According to r2SCAN, NaS (P-62m, #189) (at a pressure of 6 GPa) has a ΔH relative to P63/mmc of 16.27 meV atom⁻¹.
According to HSE06, Cl6CsRbTi (F-43m, #216) has a calculated bandgap energy of 3.60 eV.
According to PBEsol, C4Si3Sn (P3m1, #156) has a frequency of the lowest Γ-point optical mode (negative values denote imaginary frequencies) of 114.1 cm-1 and a ⟨ε∞⟩ of 7.842.
At the r2SCAN level, orthorhombic tridymite (O2Si) (C2221, #20) (uniaxial [100] strain of +0.8%) (remark: without LO-TO splitting) shows a highest phonon wavenumber at q = 0 (without LO–TO splitting) of 1260 cm-1. In the lab, unstrained O2Si (P42/mnm) shows a highest zone-centre phonon of 966.2 cm⁻¹ (Raman).
At the LDA level, Hf2TiSe6 (P-3m1) (+2.4% biaxial strain in the (11-20) plane) (remark: doubtful) shows a DOS near EF (about ±0.2 eV) of 0.155 states/eV per atom.
At the HSE06 level, β-N4Si3 (P63/m, #176) shows a calculated bandgap energy of 5.78 eV. In experiments on N4Si3 (amorphous), the band gap is 5.0 eV (approximate value).
According to MACE-MPA-0 (machine-learned potential), HgF2 (Fm-3m) has a bulk modulus B of 95 GPa. Experimentally, it has a bulk modulus of 94.4 GPa (powder, high-pressure X-ray diffraction).
According to HSE06@PBE, a sheet of Sb2SSeTe (remark: doubtful) has an ionisation energy of 6.20 eV.
At the LDA level, Cu9Pt2Rh (P4/mmm, #123) shows a calculated bandgap energy of 0.00 eV.
At the PET-OMat-S (machine-learned potential) level, CTiW (Pna21, #33) shows a bulk modulus B of 245 GPa.
According to HSE06@PBE, CsHO4S (P21/c, #14) has a calculated bandgap energy of 7.54 eV.
At the PBEsol level, Cs2RbI3 (I4/mmm) shows a hole effective mass mh* harmonically averaged over directions of 1.151 mₑ, a Hill-averaged shear modulus GH of 4.64 GPa, an E_VRH of 12.10 GPa, an elastic stiffness c11 of 16.38 GPa and an elastic stiffness c12 of 11.80 GPa.
According to PBEsol, MoO2 (Fd-3m, #227) has a bulk modulus B of 108 GPa.
At the PBEsol level, a sheet of In2ClBr (remark: doubtful) shows an ionisation energy of 4.88 eV.
At the r2SCAN level, In2Sb2SeTe5 (Cm) (remark: doubtful) shows a DOS near EF (about ±0.2 eV) of 0.121 states/eV per atom.
According to PBEsol, FeMnNi3Pt3 (P-4m2, #115) has a DOS near EF (about ±0.2 eV) of 0.740 states/eV per atom and a largest local magnetic moment (spin contribution) of 3.369 μ_B.
According to PET-MAD-S 1.6 (machine-learned potential), Mo3P4V (Pmm2, #25) (uniaxial [001] strain of +1%) has an average volume per atom of 14.2 Å3/atom.
According to MS2, AlAsIn2P2 (P3m1, #156) has an average volume per atom of 24.6 Å3/atom.
According to PBEsol, InLiO2 (Cmmm, #65) has a frequency of the lowest Γ-point optical mode (negative values denote imaginary frequencies) of 54.83 cm-1.
According to r2SCAN, GeO4Si (Cmmm, #65) (lattice fixed to that of SnSiO4) has a calculated bandgap energy of 1.96 eV.
At the LDA level, N2NbTa (P3m1, #156) shows a heat of formation of -1.10 eV/atom.
At the r2SCAN level, VB2 (P6/mmm) (on the lattice of TaB2) shows a Debye temperature (elastic) of 904.2 K. Experimentally, unstrained VB2 (P6/mmm) has a Debye temperature of 880 K.
According to PBE+D3, AsIn8P7 (R3, #146) (uniaxial [0001] strain of -1.2%) has an average volume per atom of 24.0 Å3/atom.
At the PBE+D3(BJ) level, CdCu2O4Sn (C2, #5) shows a heat of formation of -0.68 eV/atom.